DFT results

| crystal | space group | functional | modulus of elasticity in shear [GPa] | modulus of elasticity [GPa] | Poisson coefficient | crystallographic density Dx [g cm⁻³] | B [GPa] | universal elastic anisotropy index | experiment |
|---|---|---|---|---|---|---|---|---|---|
| Ba3O5TeYb2 | P4/mmm | r2SCAN | 35.9 | 92.5 | 0.29 | 7.10 | 67.7 | 0.31 | - |
| MgO16Ti3V5 | P1 | r2SCAN+U | 68.5 | 175 | 0.28 | 4.11 | 123 | 0.59 | - |
| B15CaK7Lu2O30 | R32 | r2SCAN | 21.5 | 55.8 | 0.30 | 2.91 | 46.3 | 4.4 | - |
| SrLa2Te4 | Cmcm | r2SCAN+rVV10 | 15.9 | 42.1 | 0.33 | 5.46 | 40.5 | 0.58 | - |
| O8Sn3Sr2 | C2/m | r2SCAN | 46.3 | 122 | 0.32 | 5.64 | 112 | 0.73 | - |
| Y3ScZn4 | R-3m | r2SCAN | 39.7 | 99.7 | 0.26 | 5.49 | 68.4 | 0.52 | - |
| As3CuGe2 | Cc | r2SCAN | 42.5 | 107 | 0.25 | 5.46 | 72.4 | 0.48 | - |
| Y2RuZn4 | P4/nmm | r2SCAN | 54.1 | 137 | 0.27 | 7.12 | 98.5 | 0.14 | - |
| SrVF6 | P-1 | r2SCAN+U | 22.1 | 57.8 | 0.31 | 4.19 | 49.5 | 1.2 | - |
| Ir5Zn | P4/mmm | r2SCAN | 159 | 406 | 0.28 | 20.1 | 301 | 0.21 | - |
| Ag3BaPd2 | P6/mmm | r2SCAN | 33.2 | 87.8 | 0.32 | 8.87 | 81.5 | 0.18 | - |
| BaNi2Zn3 | Cmcm | r2SCAN | 25.4 | 68.7 | 0.35 | 7.06 | 76.7 | 2.2 | - |
| Ti2AlN | R-3m | r2SCAN | 109 | 267 | 0.23 | 4.31 | 163 | 0.60 | Ti2AlN (211 MAX phase, P63/mmc): density = 4.25 g/cm³; Ti2AlN (MAX 211): bulk modulus = 169 GPa (anvil cell compression); Ti2AlN (MAX phase, hexagonal, P63/mmc): Young's modulus = 286 GPa, Poisson's ratio = 0.18; Ti2AlN (P63/mmc): shear modulus = 120 GPa (speed of sound) |
| alpha-AlLiO2 | R-3m | r2SCAN | 115 | 278 | 0.20 | 3.42 | 150 | 1.5 | density = 3.4 g/cm³ (α, theoretical density) |
| ScRu4Sn3 | I4/mmm | r2SCAN | 103 | 263 | 0.27 | 10.3 | 193 | 0.01 | - |
| AsMgO6Pt | P-31c | r2SCAN | 78.0 | 199 | 0.28 | 6.86 | 134 | 0.59 | - |
| BaF5La | P4/mmm | r2SCAN | 38.8 | 101 | 0.30 | 5.66 | 83.1 | 0.79 | - |
| FeNi4Zn5 | P4/mmm | r2SCAN | 67.7 | 178 | 0.31 | 8.70 | 160 | 2.2 | - |
| MoPd4Pt | P2/m | r2SCAN | 78.3 | 210 | 0.34 | 13.2 | 217 | 1.1 | - |
| Bi2P2Pt7Zn | I4/mmm | r2SCAN | 50.6 | 137 | 0.35 | 14.2 | 151 | 0.64 | - |
| AgAu2CaIn3Y2 | Amm2 | r2SCAN | 34.3 | 89.6 | 0.31 | 8.52 | 76.2 | 2.1 | - |
| Hf3Zn2In | P4/mmm | r2SCAN | 47.2 | 124 | 0.32 | 11.4 | 113 | 1.2 | - |
| Ba3Ca2Ge2N6 | C2/c | r2SCAN | 30.9 | 81.5 | 0.32 | 5.07 | 72.8 | 0.67 | - |
| C20H32Ag2N6O6P2 | P-1 | r2SCAN+rVV10 | 6.8 | 18.4 | 0.35 | 2.00 | 18.6 | 3.9 | - |
| Sm(OH)2Cl | Pnma | r2SCAN | 28.5 | 72.5 | 0.27 | 4.91 | 46.4 | 1.9 | Sm(OH)2Cl (P21/m): density = 4.93 g/cm³ (single crystal, X-ray density, X-ray diffraction) |
| Ti2NiPdCu2In2 | P-4m2 | r2SCAN | 45.0 | 123 | 0.36 | 8.52 | 148 | 3.3 | - |
| B4MnTaW2 | Pmm2 | r2SCAN | 208 | 506 | 0.22 | 13.2 | 300 | 0.10 | - |
| LaMnN3 | P-1 | r2SCAN | 44.8 | 117 | 0.31 | 5.77 | 90.0 | 1.8 | - |
| Cu5Zn2Si | I4/mmm | r2SCAN | 42.2 | 116 | 0.37 | 8.22 | 146 | 10 | - |
| AuIn2Rh | P4/mmm | r2SCAN | 19.8 | 56.4 | 0.43 | 12.1 | 126 | 1.1 | - |
| Au2Mg8Pd | C2/m | r2SCAN | 27.3 | 71.4 | 0.31 | 5.44 | 60.6 | 0.69 | - |
| MoPd2 | Immm | r2SCAN | 105 | 275 | 0.31 | 11.5 | 241 | 0.78 | - |